BiCd4P2Rb (R-3m) | r²SCAN+rVV10 | average DOS within approximately ±0.2 eV of the Fermi level: 0.087 states/eV per atom
ZnSc4Zr (P4/mmm) | PBEsol+SOC | average DOS within approximately ±0.2 eV of the Fermi level: 1.312 states/eV per atom
Ti2TaGe3 (P2/m) | r²SCAN | average DOS within approximately ±0.2 eV of the Fermi level: 0.662 states/eV per atom | ħω_p (directional average): 5.456 eV | directionally averaged resistivity–mean free path product: 9.028 10⁻¹⁶ Ω m²
AuLiNb (Cmme), at 6 gigapascals | SG4 | average DOS within approximately ±0.2 eV of the Fermi level: 0.492 states/eV per atom
CdPtSc (I4mm), using the ScPtAu cell parameters | HISS | average DOS within approximately ±0.2 eV of the Fermi level: 0.193 states/eV per atom | mean carrier speed at the Fermi energy: 8.466 10⁵ m/s
CdSn (Pm-3m), using the InSn cell parameters | HSE06 | average DOS within approximately ±0.2 eV of the Fermi level: 0.429 states/eV per atom | mean carrier speed at the Fermi energy: 13.92 10⁵ m/s
CoCuAl4 (R-3m), on the lattice of PtCuAl4 | optB86b-vdW | average DOS within approximately ±0.2 eV of the Fermi level: 0.510 states/eV per atom
As2C2Ti3V (P3m1) | r²SCAN+D3(BJ)+SOC | average DOS within approximately ±0.2 eV of the Fermi level: 0.518 states/eV per atom
TaW2Ru (F-43m) | vdW-DF | average DOS within approximately ±0.2 eV of the Fermi level: 0.831 states/eV per atom
AuGaV4 (Cmmm) | PBEsol | average DOS within approximately ±0.2 eV of the Fermi level: 1.183 states/eV per atom | Hill-averaged shear modulus GH: 60.00 GPa | polycrystalline Young's modulus (Hill): 162.5 GPa | ħω_p (directional average): 3.486 eV | directionally averaged resistivity–mean free path product: 9.888 10⁻¹⁶ Ω m² | νH: 0.354
CeCuSi (P6_3/mmc) | LDA+U+SOC | average DOS within approximately ±0.2 eV of the Fermi level: 2.768 states/eV per atom | maximum spin magnetic moment on a single atom: 0.472 μB | largest magnitude of the atomic orbital moment μL: 0.322 μB; vs experiment: ordered moment 1.25 μB (polycrystal, for Ce, 2.5 K, neutron powder diffraction)
Ge2PdRuSr (I-4m2), using the SrNiRuGe2 cell parameters | GAM | average DOS within approximately ±0.2 eV of the Fermi level: 0.412 states/eV per atom
Ag2Cu3 (R-3m) | r²SCAN | average DOS within approximately ±0.2 eV of the Fermi level: 0.262 states/eV per atom | ħω_p (directional average): 6.910 eV | in-plane Drude plasma frequency: 7.222 eV | c-axis Drude plasma frequency: 6.239 eV | directionally averaged resistivity–mean free path product: 10.62 10⁻¹⁶ Ω m² | basal-plane ρλ: 9.714 10⁻¹⁶ Ω m²
ordered HfSi0.5Ge0.5 (Amm2) | LAK | average DOS within approximately ±0.2 eV of the Fermi level: 0.261 states/eV per atom
CuMnPtSc (F-43m) | HSE06 | average DOS within approximately ±0.2 eV of the Fermi level: 0.448 states/eV per atom | electron spin polarization in an energy window around EF: -3.03 % | maximum spin magnetic moment on a single atom: 4.475 μB
eta-AuSn4 (Ccce), -1.6% uniaxial strain parallel to [001] | MS0 | average DOS within approximately ±0.2 eV of the Fermi level: 0.430 states/eV per atom
Ni2Si3Ta (P-4m2) | vdW-DF3-opt2 | average DOS within approximately ±0.2 eV of the Fermi level: 0.489 states/eV per atom
Fe5Ni (P4/mmm), -1.5% uniaxial strain along [001] | PBEsol (remark: not the ground state) | average DOS within approximately ±0.2 eV of the Fermi level: 0.986 states/eV per atom | electron spin polarization in an energy window around EF: 16.69 % | maximum spin magnetic moment on a single atom: 2.358 μB | strain energy: 2.036 meV atom⁻¹ | uniaxial stress (tension positive): -3.682 GPa
Pd2SbSc (I4/mmm) | r²SCAN | average DOS within approximately ±0.2 eV of the Fermi level: 0.200 states/eV per atom | mean carrier speed at the Fermi energy: 3.547 10⁵ m/s | c-axis Drude plasma frequency: 1.985 eV | directionally averaged resistivity–mean free path product: 54.40 10⁻¹⁶ Ω m² | basal-plane ρλ: 57.34 10⁻¹⁶ Ω m² | ρ0λ along c: 49.34 10⁻¹⁶ Ω m²
Ag2SrZn3 (P6/mmm) | OFR2 | average DOS within approximately ±0.2 eV of the Fermi level: 0.471 states/eV per atom
Co5W (P-62m) | HISS (remark: doubtful: the cell isn't fully relaxed) | average DOS within approximately ±0.2 eV of the Fermi level: 0.407 states/eV per atom | electron spin polarization in an energy window around EF: -39.87 % | maximum spin magnetic moment on a single atom: 2.076 μB
Mn3Rh (Pm-3m) | PBEsol+SOC | average DOS within approximately ±0.2 eV of the Fermi level: 1.475 states/eV per atom
Pt2Cu3Al3 (P-62m) | HSE06 | average DOS within approximately ±0.2 eV of the Fermi level: 0.221 states/eV per atom
AlGeNi (F-43m), +2.4% uniaxial strain parallel to [110] | r²SCAN | average DOS within approximately ±0.2 eV of the Fermi level: 0.330 states/eV per atom | mean carrier speed at the Fermi energy: 9.014 10⁵ m/s | strain energy: 4.715 meV atom⁻¹ | uniaxial stress (tension positive): 4.111 GPa